With HSE06@PBE, we obtain for the point defect C_N (site 5 of 8) in ordered Ge1.5Si1.5N4 (space group Cc) (1 in 16) a computed largest energy gap near the Fermi level of 2.205 eV, a computed gap between the highest occupied and lowest unoccupied levels of 2.126 eV, a total magnetic moment per cell of 1 μB and a largest local spin magnetic moment μ_spin of 0.243 μB.
Calculations on Sn substituting for Si in stishovite (SiO2) (space group P42/mnm) (1 in 16) with GGA-PBE yield a computed largest energy gap near the Fermi level of 4.369 eV and a computed gap between the highest occupied and lowest unoccupied levels of 4.369 eV. In experiments on undoped SiO2 (P42/mnm), the optical gap is 8.75 eV (single crystal, 290 K, optical absorption threshold).
With HSE06@PBE, we obtain for a neutral O vacancy (4-fold site) in CdZnSn2O6 (space group R3) (40-atom cell) a computed largest energy gap near the Fermi level of 1.970 eV and a computed gap between the highest occupied and lowest unoccupied levels of 1.970 eV.
Calculations on a neutral potassium-on-rubidium antisite defect in KRbH₂ (space group R-3m) (supercell size: 28 atoms) with GGA-PBE yield a computed largest energy gap near the Fermi level of 3.156 eV and a computed gap between the highest occupied and lowest unoccupied levels of 3.156 eV.